| Crystal | Space group | Case | Functional | Calculated widest gap in the density of states around E_F [eV] | Calculated ε(lowest unoccupied) − ε(highest occupied) [eV] | measured |
|---|---|---|---|---|---|---|
| vacancy-ordered double perovskite Cs2PtBr6 | - | - | HSE06 | 2.399 | 2.399 | optical gap 1.88 eV (powder) |
| MgSnO2 (magnesium tin oxide) | Pm, monoclinic | Sn_i[0] center, 24-atom cell | PBE0@PBE | 1.612 | 1.612 | - |
| InGaSSe | - | freestanding sheet | BLYP | 1.279 | 1.279 | - |
| ordered Sn0.2Si0.8C | I-4m2, tetragonal | Si_C[0] center (site 3 of 3), 50-atom cell | LAK | 1.230 | 1.230 | - |
| AuSbV2O7 | C2 | - | r2SCAN | 2.044 | 2.044 | - |
| Li2ZrTeO6 | R3, rhombohedral | Nb_Te center, 1 in 4 | revPBE | 2.775 | 0.000 | undoped Li2ZrTeO6 (R3): band gap 4.06 eV |
| W2Mo2S5Se3 | P3m1, trigonal | I_Se center (site 2 of 3), 11.1% I | PBE+D3(BJ) | 0.391 | 0.000 | - |
| ordered Ge0.5Si0.5O2 | Cmmm, orthorhombic | Bi_Ge center, 1 in 4 | r2SCAN | 1.129 | 0.000 | - |
| ordered Ge1.5Si1.5N4 | P31c, trigonal | Sb_Ge center, 1 in 6 | r2SCAN | 1.508 | 0.585 | - |
| ScAlIn2O6 | R3 | Sn substituting for Al, 1 in 4 | PBEsol | 2.289 | 0.000 | - |
| wurtzite MgO | P6_3mc, hexagonal | V_Mg[0] center, 48-atom cell | r2SCAN | 3.585 | 0.000 | undoped MgO (rock-salt, Fm-3m): band gap 7.8 eV (approximate) |
| ordered Hf0.5Zr0.5O2 | P-42_1m, tetragonal | Hf_Zr[0] center, 24-atom cell | LDA | 3.587 | 3.587 | - |